| Compound | Symmetry | System | Theory | Workfunction [eV] | measured |
|---|---|---|---|---|---|
| rock-salt TaC | Fm-3m | (001) surface, 11.2 Å film | DFT-r2SCAN | 3.55 | work function 4.3 eV ((001) face, experiment quoted from Aizawa) |